{"compound": "rhombohedral Bi4Cu2Ag", "space_group": "R-3m, #166", "system": "at 3 GPa", "method": "HSE", "volume [Å³/atom]": 24}
{"compound": "Cu2ZnSnS4", "space_group": "Ama2", "method": "DFT-LDA", "computed band gap [eV]": 0.0}
{"compound": "IrPt2Cu3", "space_group": "Pmmm", "method": "r²SCAN", "lowest optical phonon at the zone centre (negative if imaginary) [cm⁻¹]": 75.32}
{"compound": "tetragonal Cu3SbTe4", "space_group": "I-42m, #121", "system": "+3% biaxial strain in the (001) plane, other dimensions held", "method": "HSE", "density of states within about 0.2 eV of the Fermi level [states/eV per atom]": 0.132}
{"compound": "orthorhombic KO2Cl", "space_group": "Cmcm, #63", "method": "r²SCAN", "bulk modulus [GPa]": 24}
{"compound": "tetragonal Ga2Ir4Sr4SiGe", "space_group": "I4mm, #107", "method": "r²SCAN", "volume [Å³/atom]": 23}
{"compound": "orthorhombic PdCo3", "space_group": "Pmmn, #59", "method": "r²SCAN", "density of states within about 0.2 eV of the Fermi level [states/eV per atom]": 0.524, "spin polarisation near the Fermi level [%]": -60.16, "largest spin moment on one atom [μB]": 1.961}
{"compound": "monoclinic Ga3Al5Co6", "space_group": "Pm, #6", "system": "Pm order with 42% unlike pairs", "method": "PET-OMat-S (machine-learned potential)", "volume [Å³/atom]": 13}
{"compound": "monoclinic NiPdGe2", "space_group": "P21/m, #11", "method": "HISS", "computed band gap [eV]": 0.0}
{"compound": "orthorhombic Mg2PN3", "space_group": "Cmc21, #36", "method": "PBEsol+D3(BJ)", "remark": "doubtful: it includes the strain energy of another functional's geometry", "energy of formation [eV/atom]": -1.1}
{"compound": "monoclinic Sn2Gd2O7", "space_group": "C2/m, #12", "method": "r²SCAN", "remark": "doubtful: it includes the strain energy of another functional's geometry", "energy of formation [eV/atom]": -2.6}
{"compound": "C4Br6", "space_group": "C2/m", "method": "DD-PBE0", "computed band gap [eV]": 6.0}
{"compound": "rhombohedral Rh3TiCa2", "space_group": "R-3m, #166", "system": "+1.2% biaxial strain in the (11-20) plane", "method": "r²SCAN", "lattice constant a [Å]": 5.737, "lattice constant c [Å]": 11.82, "density [g/cm³]": 6.529, "mean distance to the nearest neighbour [Å]": 2.693, "shortest distance from Rh to its first shell of neighbours [Å]": 2.562, "longest distance from Rh to its first shell of neighbours [Å]": 3.238}
{"compound": "orthorhombic C6H2Br2N2O", "space_group": "P212121, #19", "method": "SOGGA11", "computed smallest direct gap [eV]": 2.059}
{"compound": "monoclinic NbB2F8", "space_group": "C2/m, #12", "system": "on the lattice of VB2F8", "method": "OFR2", "density of states within about 0.4 eV of the Fermi level [states/eV per atom]": 0.688}
{"compound": "Sc2O3", "space_group": "R-3c", "method": "GGA-PBEsol", "remark": "without LO-TO splitting", "top optical phonon [cm-1]": 638, "measured": "Sc2O3 (Ia-3): highest zone-centre phonon 669 cm⁻¹ (powder, Raman)"}
{"compound": "tetragonal InAu2Ti", "space_group": "P4/mmm, #123", "method": "WC", "computed band gap [eV]": 0.0}
{"compound": "monoclinic Cd5S2Se2Te", "space_group": "C2/m, #12", "method": "PET-OMAD-S (machine-learned potential)", "volume [Å³/atom]": 22}
{"compound": "orthorhombic Sn2ScLa2", "space_group": "Immm, #71", "method": "GGA-PBEsol", "lowest optical phonon at the zone centre (negative if imaginary) [cm⁻¹]": 65.93}
{"compound": "hexagonal CuKH3", "space_group": "P63/mmc, #194", "method": "HSE", "remark": "without LO-TO splitting", "top optical phonon [cm-1]": 1364}
{"compound": "monoclinic Hf2N2O", "space_group": "C2/m, #12", "system": "+1% biaxial strain in the (001) plane", "method": "GGA-PBEsol", "mean electron mass [m_e]": 1.15}
{"compound": "rhombohedral Au3KS2", "space_group": "R-3m, #166", "method": "r²SCAN", "density [g/cm³]": 8.878, "mean distance to the nearest neighbour [Å]": 2.673, "lattice constant a [Å]": 3.872, "lattice constant c [Å]": 30.00, "mean distance from the Au site to its first shell of neighbours [Å]": 2.734}
{"compound": "triclinic Sb6SeS5", "space_group": "P1, #1", "system": "at 1 GPa", "method": "r2SCAN+D3(BJ)", "density of states within about 0.4 eV of the Fermi level [states/eV per atom]": 0.114}
{"compound": "tetragonal Ni8Co", "space_group": "I4/mmm, #139", "method": "AM05", "net moment [μB/atom]": 0.7}
{"compound": "GeSi5", "space_group": "P2/c", "method": "HSE", "computed band gap [eV]": 1.1}
{"compound": "orthorhombic Sn6CuLa2", "space_group": "Amm2, #38", "method": "PET-OMAD-S (machine-learned potential)", "energy of formation [eV/atom]": -0.5}
{"compound": "monoclinic In2Au6Ni", "space_group": "C2/m, #12", "method": "SevenNet-l3i5 (machine-learned potential)", "volume [Å³/atom]": 18}
{"compound": "tetragonal Al2Co2Ir2MnHf", "space_group": "P-4m2, #115", "method": "GGA-PBEsol", "lattice constant a [Å]": 4.200, "lattice constant c [Å]": 6.094, "density [g/cm³]": 12.20, "mean distance to the nearest neighbour [Å]": 2.569}
{"compound": "Ti4Ga3Al", "space_group": "Pmm2", "method": "r2SCAN+SOC", "density of states within about 0.2 eV of the Fermi level [states/eV per atom]": 0.702}
{"compound": "trigonal Be4Hg2Se3Te3", "space_group": "P3m1, #156", "method": "GGA-PBEsol", "elastic constant C44 [GPa]": 23.82, "Poisson's ratio (Hill average)": 0.301, "longitudinal speed of sound in a polycrystal [km/s]": 3.809, "transverse speed of sound in a polycrystal [km/s]": 2.030, "elastic Debye temperature [K]": 236.7}
{"compound": "triclinic Cu2C3S3", "space_group": "P-1, #2", "system": "at 9 GPa", "method": "GGA-PBEsol", "density of states within about 0.4 eV of the Fermi level [states/eV per atom]": 0.287}
{"compound": "hexagonal VTaSi", "space_group": "P-62m, #189", "method": "r²SCAN", "density of states within about 0.2 eV of the Fermi level [states/eV per atom]": 0.292, "spin polarisation near the Fermi level [%]": -17.47, "largest spin moment on one atom [μB]": 1.293}